GFN1-xTB (tight binding) run on Pt (#225) finished: volume = 17.3 Å³ per atom [expt.: volume = 15.09 Å³/atom (diffraction)]
PET-MAD-S 1.6 (machine-learned potential) run on Ti2AlN (P63/mmc) finished: volume = 13.2 Å³ per atom
DFT (LDA) run on rock-salt CsF (Fm-3m), at 2 GPa finished: volume = 23.6 Å³ per atom [expt.: CsF (Fm-3m) at ambient pressure: volume = 27.11 Å³/atom (diffraction)]
DFT-PBEsol run on gamma AlTi, +1.5% biaxial strain in the (001) plane finished: volume = 16.0 Å³ per atom
DFT-PBE run on AuLi3 (#225), +1.5% uniaxial strain along [001] finished: volume = 15.4 Å³ per atom [expt.: unstrained AuLi3 (Fm-3m): volume = 15.64 Å³/atom (diffraction)]
AM05 run on wurtzite AlN (#186), -1.5% biaxial strain in the (0001) plane finished: volume = 10.3 Å³ per atom [expt.: unstrained AlN (P63mc): volume = 10.43 Å³/atom (diffraction)]
PBE+D3(BJ) run on rock-salt AgI finished: volume = 27.9 Å³ per atom [expt.: AgI (P6mm): volume = 34.45 Å³/atom (diffraction)]
RPBE+D3 run on MgZn2O3 (I-4m2), +1.5% uniaxial strain along [001] finished: volume = 12.4 Å³ per atom
DFT-PBEsol run on MgHgS2 (P-4m2) finished: volume = 23.9 Å³ per atom
PET-OMAD-S (machine-learned potential) run on ZnSiN2 (#166), +0.8% biaxial strain in the (0001) plane finished: volume = 8.6 Å³ per atom
r2SCAN+D3(BJ)-ATM+SOC run on PdAu5 (#155) finished: volume = 16.8 Å³ per atom
DFT-PBE run on hcp Re finished: volume = 14.8 Å³ per atom [expt.: volume = 14.71 Å³/atom (diffraction)]
DFT-r2SCAN run on NaH (Fm-3m), at 6 GPa finished: volume = 11.6 Å³ per atom [expt.: NaH (Fm-3m) at ambient pressure: volume = 14.53 Å³/atom (diffraction)]
PET-MAD-S 1.6 (machine-learned potential) run on wurtzite ZnO, -0.75% biaxial strain in the (0001) plane finished: volume = 11.7 Å³ per atom [expt.: unstrained ZnO (P63mc): volume = 11.90 Å³/atom (293 K, diffraction)]
DFT-PBE run on SrSi (#63) finished: volume = 27.8 Å³ per atom [expt.: volume = 27.64 Å³/atom (diffraction)]
PET-MAD-S 1.6 (machine-learned potential) run on MgZnO2 (P-6m2), +1% biaxial strain in the (0001) plane finished: volume = 11.3 Å³ per atom